Computed values

## monoclinic Zr2PtGe (P21/m)
MACE-MPA-0 (machine-learned potential) results
volume per atom: 19.7 Å³ per atom

## orthorhombic Cd2SeS (Pmc21)
HSE06 results
volume per atom: 27.2 Å³ per atom

## monoclinic Ti3Te4 (C2/m)
LDA results
volume per atom: 22.8 Å³ per atom

## monoclinic NiAuSn6 (C2/m)
MACE-MPA-0 (machine-learned potential) results
volume per atom: 26.7 Å³ per atom

## monoclinic TiVMo2N4 (P2/m)
PBEsol results
volume per atom: 9.4 Å³ per atom

## tetragonal tricobalt boride (I-42m)
r2SCAN results
volume per atom: 9.2 Å³ per atom
measured: Co3B (Pnma): volume 9.54 Å³/atom (diffraction)

## monoclinic Sr6TeS4Se (C2/m)
r2SCAN results
volume per atom: 29.8 Å³ per atom

## monoclinic NbAu5 (P2/m)
HISS results
volume per atom: 17.5 Å³ per atom